With HISS, we obtain for tetragonal AgIn2Sn2 in #107 a DOS within ~0.2 eV of E_F of 0.371 states/eV per atom. With DFT (LDA), we obtain for a neutral Sn interstitial in Sr5Pd2Sn in Fmmm (32-atom cell, from the pure elements) (remark: doubtful: it includes the strain energy of another functional's geometry) a ΔE_f of -0.80 eV. With OFR2, we obtain for a tetragonal ZrTiO4(100) slab in #113 (9.4 Å film) a calculated energy gap of 3.06 eV. Experiment gives bulk ZrTiO4 (alloy, Pbcn) a band gap of 3.65 eV (diffuse reflectance at room temperature). Calculations on a neutral O interstitial in MgCd6ZnSe8 in I-4m2 (32-atom cell) with DFT (r2SCAN) yield a calculated widest DOS gap near the Fermi level E_F of 1.168 eV and a calculated energy gap between occupied and unoccupied states of 1.168 eV. Calculations on the Cd_{Zn} defect (site 2 of 5) in tetragonal Ag3CuZn12 in #123 (8.33% Cd) with DFT (LDA) yield a DOS within ~0.4 eV of E_F of 0.276 states/eV per atom. With DFT (r2SCAN), we obtain for a neutral Se-on-In antisite in a sheet of InSe2 (24-atom cell) a thickness d from the bottommost to the topmost atom of 8.148 angstrom, an avg. 1NN radial relaxation around the defect (+ outward, − inward) of -0.003 angstrom and a maximum atomic displacement in the host lattice of 0.129 angstrom. With DFT-PBEsol, we obtain for Si substituting for Ge in ZrGe in Pnma (1 in 16) a ΔE_sub of -0.20 eV. With HISS, we obtain for orthorhombic La4RhAg3 in #25 a calculated energy gap of 0.00 eV. Calculations on tetragonal MgCr2O4 in #141 with DFT-PBEsol yield a unit-cell parameter a of 5.927 angstrom and a length of lattice vector c of 8.109 angstrom. Experiment gives it a = 5.894, c = 8.315 Å (5.7 K, synchrotron X-ray powder diffraction). With DFT-PBEsol, we obtain for a tetragonal YAu2(001) slab in #139 (13.4 Å film) a vacuum work function of 4.77 eV. Calculations on Hg substituting for Ga in wolframite-type GaTaO4 in P2/c (1 in 4) with DFT (r2SCAN) yield a calculated widest DOS gap near the Fermi level E_F of 3.073 eV and a calculated energy gap between occupied and unoccupied states of 0.000 eV. In the lab, undoped GaTaO4 (P2/c) shows a band gap of 4.61 eV (powder, diffuse reflectance). With optB88-vdW, we obtain for a trigonal WAlN2(11-20) slab in #156 (7.5 Å film) a DOS within ~0.2 eV of E_F of 0.199 states/eV per atom.